Task: estimate the r2SCAN result for hexagonal close-packed Zr.
Answer: cell volume per atom 24 Å³/atom
Experimentally, it has a volume of 23.28 Å³/atom (diffraction).

Task: estimate the r2SCAN result for Pb$_6$(Te$_2$O$_6$)(TeO$_3$)$_2$Br$_4$ (space group C2/m, no. 12).
Answer: cell volume per atom 20 Å³/atom
In experiments on it, the volume is 19.83 Å³/atom (296 K, diffraction).

Task: estimate the r2SCAN result for SrAu6Ge2 (space group P4/mmm).
Answer: cell volume per atom 20 Å³/atom

Q: What does r2SCAN give for CsGd(NH2)4 (space group Cc)?
A: The cell volume per atom is 13 Å³/atom.

Task: estimate the r2SCAN result for Sc3Hf3TiN8 (space group R-3m).
Answer: cell volume per atom 12 Å³/atom

Q: What does r2SCAN give for CeBe$_{13}$ (space group Fm$\bar{3}$c, no. 226)?
A: The cell volume per atom is 10 Å³/atom.
As measured, it has a volume of 9.97 Å³/atom (100 K, diffraction).

Q: What does r2SCAN give for La3Mn2N6 (space group I4/mmm)?
A: The cell volume per atom is 14 Å³/atom.

Task: estimate the r2SCAN result for TaNbPd4 (space group Pmmm).
Answer: cell volume per atom 16 Å³/atom

Q: What does r2SCAN give for Gd$_3$AgGeS$_7$ (space group P6$_3$, no. 173)?
A: The cell volume per atom is 21 Å³/atom.

Q: What does r²SCAN+U give for AgCu$_3$Pd$_4$O$_{12}$ (space group Im$\bar{3}$, no. 204)?
A: The cell volume per atom is 10 Å³/atom.

Q: What does r²SCAN+rVV10 give for K$_2$Y$_2$HfTe$_6$ (space group C2/m, no. 12)?
A: The cell volume per atom is 36 Å³/atom.

Q: What does r²SCAN+rVV10 give for Mg$_2$Cd$_3$TeS$_4$ (space group I$\bar{4}$m2, no. 119)?
A: The cell volume per atom is 26 Å³/atom.

Q: What does r2SCAN give for ScRhGa (space group Pnma, no. 62)?
A: The cell volume per atom is 17 Å³/atom.

Q: What does r²SCAN+U give for NiSnSbO$_6$ (space group C2/c, no. 15)?
A: The cell volume per atom is 12 Å³/atom.

Q: What does r2SCAN give for Sm4Fe3B6 (space group C2/m)?
A: The cell volume per atom is 14 Å³/atom.

Task: estimate the r²SCAN+rVV10 result for YIn$_2$GaBr$_6$ (space group R3, no. 146).
Answer: cell volume per atom 34 Å³/atom